Simulation summary

Within DD-r²SCANH, chalcopyrite silver gallium diselenide in I-42d, tetragonal (+1.6% [110] uniaxial strain) is found to have a calculated lowest direct bandgap of 1.555 eV. As measured, unstrained AgGaSe2 (I-42d) has a band gap of 1.79 eV (single crystal, 80 K, optical absorption edge). Li2InGaO4 in I-4, tetragonal was studied in B3PW91, where its calculated lowest direct bandgap equals 4.212 eV. Cu2Ga2Se3S in C2, monoclinic (P = 1 GPa) was studied in DFT-r2SCAN, where its calculated lowest direct bandgap equals 0.797 eV. Measurements on CuGaS0.5Se1.5 (alloy, I-42d) at ambient pressure find an optical gap of 1.67 eV (absorption). HfTi2S6 in P-31m (on the lattice of HfNb2S6) was studied in HSE03+SOC, where its calculated lowest direct bandgap equals 1.327 eV. Within HSE06+D3, AlBr2 in C2/m, monoclinic (cell parameters taken from GaBr2) is found to have a calculated lowest direct bandgap of 4.533 eV. AgGaSnO4 in I-4, tetragonal was studied in DFT-PBEsol, where its calculated lowest direct bandgap equals 0.641 eV. wurtzite carborundum (-3% [0001] uniaxial strain) was studied in DFT-HSE06, where its calculated lowest direct bandgap equals 4.887 eV. Experiment gives unstrained SiC (cubic, F-43m) a smallest direct gap of 6.0 eV (300 K). Within DFT-r2SCAN, YIn2GaN4 in P-42m is found to have a calculated lowest direct bandgap of 1.309 eV.